{"compound": "MnS", "space_group": "R-3m", "system": "neutral S vacancy, 28-atom cell", "method": "r2SCAN+rVV10", "total magnetization of the cell [Bohr magnetons]": 0.000, "largest on-site spin moment [Bohr magnetons]": 4.318}
{"compound": "tetragonal Al2GaAs3", "space_group": "I-4m2, no. 119", "system": "(100) surface, film thickness 10.0 Å", "method": "PBEsol", "ionization potential (IP) [eV]": 5.2}
{"compound": "monoclinic Ga2Se3", "method": "PBE+rVV10L", "computed max. energy gap near E_F [eV]": 1.064, "computed E_gap (HOMO-LUMO) [eV]": 1.064, "measured": "band gap 2.28 eV (optical absorption edge)"}
{"compound": "Ge3N4", "space_group": "P31c", "system": "C substituting for N (site 3 of 4), 1 in 16", "method": "PBE", "remark": "doubtful", "computed max. energy gap near E_F [eV]": 1.169}
{"compound": "Ga-I", "method": "PBEsol", "cell parameter a [angstrom]": 4.497, "measured": "a = 4.511, b = 7.645, c = 4.517 Å (diffraction, on the paper's own axes)"}
{"compound": "bcc Fe", "space_group": "Im-3m", "system": "(110) surface, 5.9 Å film", "method": "PBEsol", "net spin moment [μB/atom]": 2.5}
{"compound": "MgO", "space_group": "F-43m", "system": "(110) surface, 6.5 Å film", "method": "HSE06@PBE", "computed minimum vertical band gap [eV]": 4.641, "measured": "bulk MgO (rock salt, Fm-3m): band gap 7.83 eV"}
{"compound": "rhombohedral BiSbTe3", "space_group": "R3m, no. 160", "system": "2D form, 1L", "method": "PET-MAD-S 1.6+D3(BJ) (machine-learned potential)", "energy of cleavage [J m-2]": 0.3}
{"compound": "CdSc2Se4", "space_group": "P-42m", "method": "r2SCAN", "mean atomic volume [Å3/atom]": 30}
{"compound": "Ni", "method": "PBEsol", "DOS near E_F (about ±0.4 eV) [states/eV per atom]": 1.548, "spin polarization near the Fermi level [%]": -68.91, "largest on-site spin moment [Bohr magnetons]": 0.698, "measured": "ordered moment 0.62 μB (for Ni, neutron scattering)"}
{"compound": "hexagonal ordered Ta0.5Nb0.5C", "space_group": "P-6m2, no. 187", "system": "(11-20) surface, film thickness 4.5 Å", "method": "LDA", "γ_surf [J m-2]": 3.0}
{"compound": "rhombohedral ordered AlP0.4As0.6", "space_group": "R3m, no. 160", "method": "PBEsol", "cell parameter a [angstrom]": 3.961, "lattice constant c [angstrom]": 48.48}
{"compound": "orthorhombic NbW2", "space_group": "Cmmm, no. 65", "system": "(010) surface, film thickness 6.8 Å", "method": "RPBE", "electron work function [eV]": 4.7}
{"compound": "cubic Na3AgF4", "space_group": "Pm-3m, no. 221", "method": "PBE+D3(BJ)", "remark": "doubtful: it includes the strain energy of another functional's geometry", "alloy formation enthalpy from the Fm-3m parent compounds AgF and NaF [meV atom⁻¹]": 25.78}
{"compound": "tetragonal LaCuOSe", "space_group": "P4/nmm, no. 129", "method": "r2SCAN", "cell parameter a [angstrom]": 4.055, "lattice constant c [angstrom]": 8.814, "measured": "a = 4.067, c = 8.797 Å (powder, X-ray diffraction)"}
{"compound": "trigonal ordered ZrS1.5Se0.5", "space_group": "P3m1, no. 156", "system": "Cl substitutional on S (Cl_S) (site 1 of 3), substitution level 1/12", "method": "PBE+D3(BJ)", "computed E_gap (HOMO-LUMO) [eV]": 0.000}
{"compound": "hexagonal Ge3C", "space_group": "P63mc, no. 186", "system": "(10-10) surface, film thickness 12.5 Å", "method": "PBEsol", "remark": "doubtful: the reference from which the result counts may be unsound", "γ_surf [J m-2]": 0.4}
{"compound": "trigonal MgBe2As2", "space_group": "P-3m1, no. 164", "method": "r2SCAN", "cell parameter a [angstrom]": 3.779, "lattice constant c [angstrom]": 6.416, "ρ_calc [g/cm³]": 4.021, "mean distance to the closest neighbouring atom [angstrom]": 2.389, "separation of the closest pair of atoms [angstrom]": 2.295, "measured": "a = 3.781 Å (Guinier powder X-ray diffraction)"}
{"compound": "trigonal AlBN2", "space_group": "P3m1, no. 156", "system": "(11-20) surface, film thickness 8.6 Å", "method": "WC", "computed minimum vertical band gap [eV]": 2.853}
{"compound": "hexagonal Mg2Sn3O8", "space_group": "P63mc, no. 186", "system": "neutral O vacancy (V_O) (next to 3 Sn), 26-atom supercell, referenced to the pure elements", "method": "PBE+D3", "remark": "doubtful: it includes the strain energy of another functional's geometry", "defect formation energy [eV]": 3.6}
{"compound": "Cs2PdPt2Se4", "space_group": "Fmmm", "system": "(110) surface, 8.6 Å film", "method": "PBEsol", "electron work function [eV]": 4.3}
{"compound": "monoclinic SnPtSe4", "space_group": "C2/m, no. 12", "system": "2D form, 2 monolayers", "method": "HSE06", "computed bandgap [eV]": 1.3}
{"compound": "CdGa2GeN4", "space_group": "I-4", "system": "Ag substituting for Cd, under +1.5% of biaxial strain in the (001) plane, 1 in 4", "method": "PET-OMat-S (machine-learned potential)", "substitution energy [eV]": 1.9}
{"compound": "Na2SeO3", "space_group": "P321", "method": "PBE", "remark": "doubtful: the cell isn't fully relaxed", "mean atomic volume [Å3/atom]": 15, "measured": "Na2SeO3 (P21/c): volume 14.03 Å³/atom (293 K, diffraction)"}